Calculated properties

## RbSc(SeO4)2 (space group P-3)
DFT (r2SCAN) results
mean Bader charge on rubidium atoms: 0.91 e
mean Bader charge on scandium atoms: 2.21 e
mean Bader charge on selenium atoms: 3.03 e
mean Bader charge on oxygen atoms: -1.15 e

## Ba2ZnN2 (space group I4/mmm)
GW (G₀W₀@r²SCAN) results
computed minimum vertical gap between the valence and conduction bands: 1.52 eV
quasiparticle residue at the top of the valence band: 0.71
CBM quasiparticle weight Z: 0.78
computed band-gap energy (incl. SOC): 1.36 eV
computed min. direct gap (incl. SOC): 1.51 eV

## LiBr·2H2O (space group P21/c)
r²SCAN+rVV10 results
energy above the convex hull: 0.0 meV atom⁻¹
E_coh per atom: 3.54 eV/atom
density: 2.39 g/cm³

## CHF2KO4S2 (space group P21/c)
r²SCAN+rVV10 results
electron effective mass m_e* along the b direction: 6.1 mₑ
electron effective mass m* parallel to the reciprocal axis a*: 7.9 mₑ
electron m* (∥ c): 16 mₑ

## C14H10Li2O6 (space group P21/c)
r²SCAN+rVV10 results
rate of change of the band gap with pressure: -140 meV/GPa
computed dE_g/d ln V: 2.91 eV
computed hydrostatic deformation potential of the lowest direct gap (dE/d ln V): 3.30 eV
K: 20.8 GPa

## MnRhTiS4 (space group Cm)
DFT (r2SCAN) results
elastic constant C44: 45.6 GPa
elastic constant C55: 42.2 GPa
elastic constant C66: 25.6 GPa
elastic constant C15: -5.5 GPa
elastic constant C25: -2.1 GPa
elastic constant C35: -2.6 GPa

## Ba2MgAu3Ga4 (space group P-4m2)
DFT (r2SCAN) results
mean Bader atomic volume of barium: 26.1 Å^3
mean Bader atomic volume of magnesium: 8.2 Å^3
mean Bader atomic volume of gold: 28.9 Å^3
mean Bader atomic volume of gallium: 21.4 Å^3

## vanadium dioxyfluoride (space group P212121)
DFT (r2SCAN) results
energy above the convex hull: 48 meV atom⁻¹
E_coh per atom: 5.40 eV/atom
density: 3.15 g/cm³

## SrMgCu10 (space group Pmmm)
DFT (r2SCAN) results
interband contribution to ε_2 at 0.5 eV: 114
interband contribution to ε_2 at 0.75 eV: 51
interband contribution to ε_2 at 1 eV: 28
interband contribution to ε_2 at 1.25 eV: 26
interband contribution to ε_2 at 1.5 eV: 17
interband contribution to ε_2 at 2 eV: 10

## NiPdZnIn (space group F-43m)
DFT (r2SCAN) results
formation energy: -0.32 eV/atom

## Ti4Co3Zn (space group Pmmm)
DFT (r2SCAN) results
net magnetization: 0.34 Bohr magnetons per atom

## TiV3O8 (space group P1)
r²SCAN+U results
Curie point T_c: 68 K
magnetic ordering temperature in the mean-field approximation: 127 K
Weiss temperature θ_W: 125 K
magnon bandwidth: 122 meV
spin-wave stiffness: 93 meV Å²
exchange stiffness constant A_ex: 0.80 pJ/m

## strontium yttrium tantalate (space group I4/m)
r²SCAN + SOC results
r²SCAN energy gap with spin-orbit interaction: 4.35 eV
observed: Sr2YTaO6 (P21/c): band gap = 4.7 eV (powder, diffuse reflectance)

## Ti2FeIrSb2 (space group R3m)
DFT (r2SCAN) results
3d-projected electron count per Ti site in the occupied bands: 2.9
occupied Ti 3d band center relative to the Fermi level: -1.73 eV
3d-projected electron count per Fe site in the occupied bands: 6.9
occupied Fe 3d band center relative to the Fermi level: -2.06 eV
5d-projected electron count per Ir site in the occupied bands: 8.2
occupied Ir 5d band center relative to the Fermi level: -3.13 eV

## CaNiAsH2 (space group P63/mmc)
DFT (r2SCAN) results
R at λ = 450 nm: 44 %
R at λ = 550 nm: 39 %
R at λ = 633 nm: 34 %
R at λ = 650 nm: 34 %

## Na4CuAgAs2 (space group C2/m)
DFT (r2SCAN) results
d_NN(Cu–As): 2.33 Å
d_NN(Ag–As): 2.53 Å
d_NN(Na–As): 3.01 Å